Calculated properties

Task: estimate the DFT (r2SCAN) result for Sc$_{2}$HfZr$_{3}$Zn$_{6}$ (No. 107) (under biaxial strain of +1% in the (001) plane).
Answer: average volume per atom 18.3 Å^3/atom

Task: estimate the DFT (PBEsol) result for BaPb$_{3}$O$_{4}$ (No. 190).
Answer: average volume per atom 20.3 Å^3/atom

Task: estimate the DFT (r2SCAN) result for Sr$_{2}$WTiO$_{6}$ (No. 12) (-2.4% uniaxial strain parallel to [100]).
Answer: average volume per atom 12.3 Å^3/atom

As measured, LaPd3 (Pm-3m) has a volume of 18.85 Å³/atom (diffraction).
Q: What does DFT (r2SCAN) give for L12 LaPd3 (Pm-3m)?
A: The average volume per atom is 18.5 Å^3/atom.

Task: estimate the DFT (PBEsol) result for Mg2Sc2Pt3 (R-3m) (-1.5% biaxial strain in the (0001) plane).
Answer: average volume per atom 18.0 Å^3/atom

Task: estimate the DFT (PBEsol) result for PbMgSe$_{2}$ (No. 12).
Answer: average volume per atom 24.4 Å^3/atom

Task: estimate the r2SCAN+rVV10 result for Zr2SnB (R-3m).
Answer: average volume per atom 19.3 Å^3/atom

Task: estimate the GFN1-xTB (tight binding) result for In$_{4}$GaP$_{4}$Bi (No. 160) (under biaxial strain of -1% in the (0001) plane).
Answer: average volume per atom 27.8 Å^3/atom

Measurements on C7H9NO6S (P-1) at ambient pressure find a volume of 9.66 Å³/atom (293 K, diffraction).
Q: What does r2SCAN+D3(BJ) give for C$_{7}$H$_{9}$NO$_{6}$S (No. 2) (at a pressure of 1 GPa)?
A: The average volume per atom is 8.8 Å^3/atom.

Task: estimate the PET-OMAD-S (machine-learned potential) result for Zr2B3 (Cmcm) (+1% uniaxial strain along [001]).
Answer: average volume per atom 11.3 Å^3/atom

Task: estimate the PET-MAD-S 1.6 (machine-learned potential) result for Sn$_{9}$Si$_{2}$C (No. 156).
Answer: average volume per atom 29.3 Å^3/atom

Task: estimate the rVV10 result for C16H4F6P2Te2 (P-1).
Answer: average volume per atom 13.4 Å^3/atom

Experiment gives C10H8BrN3O2 (P21/m) a volume of 11.20 Å³/atom (250 K, diffraction).
Task: estimate the PET-OMAD-S+D3(BJ) (machine-learned potential) result for C$_{10}$H$_{8}$BrN$_{3}$O$_{2}$ (No. 11).
Answer: average volume per atom 10.3 Å^3/atom

Task: estimate the PET-OMat-S (machine-learned potential) result for NaLuSe$_{2}$ (No. 166).
Answer: average volume per atom 25.1 Å^3/atom

Q: What does MS1 give for Ta$_{2}$Ni$_{2}$AlIn (No. 115)?
A: The average volume per atom is 16.4 Å^3/atom.

Q: What does DFT (PBEsol) give for Y$_{3}$Ta$_{2}$N$_{5}$O$_{2}$ (No. 139)?
A: The average volume per atom is 13.1 Å^3/atom.